DFT results

DFT (r2SCAN) predicts that Ti3Ru2O11 (C2/c) has a calculated energy band gap of 0.47 eV.
hybrid DFT (HSE06) gives Ba3SnTe4Br2 (Cmc21) a calculated energy band gap of 1.83 eV.
hybrid DFT (HSE06) gives Sr2CuBi (Fm-3m) a calculated energy band gap of 0.28 eV.
DD-r2SCANH with spin-orbit coupling predicts that Y2Zr2O7 (P-1) has a calculated energy band gap of 6.22 eV.
DFT (r2SCAN) gives Nb5C4N (P-3m1) a calculated energy band gap of 0.00 eV.
hybrid DFT (HSE06) gives the aluminum vanadium oxide AlVO₄ (C2/m) a calculated energy band gap of 3.86 eV.
hybrid DFT (HSE06) gives the magnesium tin telluride MgSn₂Te₃ (P3̄m1) (remark: without spin-orbit coupling) a calculated energy band gap of 0.05 eV.
hybrid DFT (HSE06) predicts that AgSbTe2 (R3m) has a calculated energy band gap of 0.67 eV. In the lab, AgSbTe2 (alloy, Fm-3m) shows a band gap of 0.38 eV (infrared diffuse reflectance edge).
r2SCAN+rVV10 predicts that NbTaBaNaO₅N (P4mm) has a calculated energy band gap of 1.44 eV.
hybrid DFT (HSE06) predicts that AgCoPtO4 (Imma) has a calculated energy band gap of 2.37 eV.
hybrid DFT (HSE06) gives θ-Al₂O₃ a calculated energy band gap of 6.57 eV. In experiments on it, the band gap is 7.4 eV (θ).
r2SCAN+U gives the copper palladium oxide Cu₂Pd₂O₃ (I4₁/amd) a calculated energy band gap of 0.28 eV.
DFT (r2SCAN) gives Li₄ON₂ (Immm) a calculated energy band gap of 0.00 eV.
DFT (r2SCAN) predicts that MgBeSiO₇B₂ (R3) has a calculated energy band gap of 5.42 eV.
hybrid DFT (HSE06) predicts that Si₂O₇ (R3̄m) has a calculated energy band gap of 4.63 eV.
hybrid DFT (HSE06) predicts that AlSiCN (P3m1) has a calculated energy band gap of 4.43 eV.
hybrid DFT (HSE06) predicts that the copper niobium oxide CuNb₃O₈ (P2₁/c) has a calculated energy band gap of 1.78 eV. As measured, it has a band gap of 1.27 eV (powder, optical absorption edge).
hybrid DFT (HSE06) predicts that the zinc tantalum tungsten nitride ZnTaWN₃ (R3m) has a calculated energy band gap of 0.00 eV.
hybrid DFT (HSE06) predicts that the bismuth sulfide Bi₂S₃ (R3̄m) has a calculated energy band gap of 1.28 eV. As measured, Bi2S3 (orthorhombic, Pnma) has a band gap of 1.25 eV.
evGW0 gives Al₃Y₃La₃LiSe₁₄ (P3) a calculated energy band gap of 3.48 eV.
DFT (r2SCAN) gives the cesium gallium sulfide Cs₃GaS₃ (C2/m) a calculated energy band gap of 3.11 eV.
DFT (r2SCAN) gives the lanthanum iodide LaI₃ (R3̄c) a calculated energy band gap of 3.26 eV. Experiment gives LaI3 (Cmcm) a band gap of 3.3 eV.
DFT (r2SCAN) predicts that ThBi₂O₄F₂ (C2/c) has a calculated energy band gap of 3.60 eV.
hybrid DFT (HSE06) predicts that SrPbSeS (P4/mmm) has a calculated energy band gap of 1.22 eV.
DFT (r2SCAN) predicts that SnZnAsP (I2₁2₁2₁) has a calculated energy band gap of 0.74 eV.
hybrid DFT (HSE06) predicts that Co₄W₂Ti₂CaNaGeAs₅ (Pm) has a calculated energy band gap of 0.79 eV.
DFT (r2SCAN) gives the barium ruthenium oxide Ba₃Ru₂O₁₀ (Cm) a calculated energy band gap of 0.66 eV.
DFT (r2SCAN) predicts that the silver nickel oxide AgNi₄O₅ (C2/m) has a calculated energy band gap of 0.00 eV.
hybrid DFT (HSE06) gives the lead lanthanum zinc sulfide PbLa₂ZnS₅ (I4/mcm) a calculated energy band gap of 2.19 eV.
DFT (r2SCAN) gives LiTiPdIn intermetallic (F4̄3m) a calculated energy band gap of 0.65 eV.
DFT (r2SCAN) gives the thallium yttrium oxide TlYO₃ (Ibca) a calculated energy band gap of 1.19 eV.
hybrid DFT (HSE06) gives Se₂S (P2/c) a calculated energy band gap of 1.68 eV.